Calculated properties

Crystal  Space group  System  Theory  Remark  Result  expt.
LaAgMo2O8  I-4  -  DFT (r2SCAN)  -  hole mass (harmonic mean over directions) 5.583 m_e  -
Be8SeO7  P3m1, no. 156  -  DFT-PBEsol  -  birefringence (extraordinary less ordinary index) 0.054  -
V2GeN  P63/mmc  on the lattice of Ti2GeN  DFT (r2SCAN)  -  lowest optical phonon at the zone centre (negative if imaginary) 56.60 cm⁻¹  -
BaB2SiS6  P1, no. 1  -  DFT (r2SCAN)  -  lowest optical phonon at the zone centre (negative if imaginary) 81.56 cm⁻¹; mean electronic relative permittivity 5.447; long-wavelength refractive index (mean over directions) 2.334  -
MgPd2Ga  P4/mmm, no. 123  -  vdW-DF-cx  -  volume 15.0 Å³/atom  -
Ag2InGaSe2Te2  C2  -  hybrid DFT (HSE06)  without LO-TO splitting  highest zone-center phonon frequency 227 cm-1  -
RbCdBiI6  P312, no. 149  external pressure of 1.5 GPa  DD-PBE0  -  calculated band gap 3.96 eV  -
Mg3HgS4  P-43m, no. 215  external pressure of 4 GPa  DFT (r2SCAN)  -  lowest optical phonon at the zone centre (negative if imaginary) 47.81 cm⁻¹; mean lattice thermal conductivity at 300 K 4.129 W/(m K); mean lattice thermal conductivity at 300 K with a single isotope of each element 4.196 W/(m K)  -
In3GaAl2As6  P3m1, no. 156  -  DFT (r2SCAN)  -  formation energy -0.45 eV/atom  -
SnCd4Se5  I-4, no. 82  -  hybrid DFT (HSE06)  -  calculated band gap 1.87 eV  -
InGa5Te3Se3  Cm  +2% uniaxial strain along [010]  r2SCAN+D3(BJ)  -  energy relative to the unstrained cell 2.371 meV/atom; uniaxial stress, positive in tension 1.303 GPa  -
Hf2ZrVN2  Pm, no. 6  -  DFT (r2SCAN)  -  density of states within about 0.2 eV of the Fermi level 0.439 states/eV per atom; Drude plasma energy (mean over directions) 3.046 eV; resistivity times mean free path, ρλ (mean over directions) 19.44 10⁻¹⁶ Ω m²  -
B2 NiMn  Pm-3m, no. 221  uniaxially strained by +1.6% along [110]  PET-OMat-S (machine-learned potential)  -  lowest optical phonon at the zone centre (negative if imaginary) 235.8 cm⁻¹  -
FeRuIr6  Cmmm  -  DFT-PBEsol  not the ground state  mean distance from Fe to its 12 nearest neighbours 2.678 Å  -
delafossite AgAlO2  R-3m, no. 166  -  SevenNet-l3i5+D3(BJ) (machine-learned potential)  -  volume 11.1 Å³/atom  AgAlO2 (P63/mmc): volume 11.09 Å³/atom (diffraction)
titanite-type CaGe2O5  C2/c  -1% uniaxial strain along [010]  DFT (r2SCAN)  -  lowest optical phonon at the zone centre (negative if imaginary) 84.14 cm⁻¹; mean electronic relative permittivity 3.527; long-wavelength refractive index (mean over directions) 1.878  -